{"formula": "FeCo2Ni2Pt", "sg": "Amm2", "case": "Amm2 order with 57% unlike pairs", "xc": "OFR2", "computed band gap [eV]": 0.00}
{"formula": "C6H8Al2O4", "sg": "P-1", "case": "-1% uniaxial strain along [001]", "xc": "GW (G₀W₀@HSE06)", "computed band gap [eV]": 5.24}
{"formula": "rhombohedral ZrTa₃C₃Si", "sg": "R3m", "xc": "HSE06", "computed band gap [eV]": 0.00}
{"formula": "tetragonal Pt₂Ni₂AgRu₃", "sg": "I4mm", "xc": "PBEsol", "computed band gap [eV]": 0.00}
{"formula": "rhombohedral MgGeN₂", "sg": "R-3m", "case": "-0.5% [1-100] uniaxial strain", "xc": "DD-r2SCANH", "computed band gap [eV]": 4.42, "measured": "MgGeN2 (Pna21): band gap 4.28 eV (film, optical transmittance)"}
{"formula": "trigonal WMoSSe₂Te", "sg": "P3m1", "case": "+2% equibiaxial strain in (0001)", "xc": "r2SCAN+D3(BJ)", "computed band gap [eV]": 0.00}
{"formula": "orthorhombic CrCo₂Zn₃", "sg": "Cmmm", "xc": "BEEF-vdW", "computed band gap [eV]": 0.00}
{"formula": "L-Mg₂NF", "xc": "r2SCANh", "computed band gap [eV]": 3.63}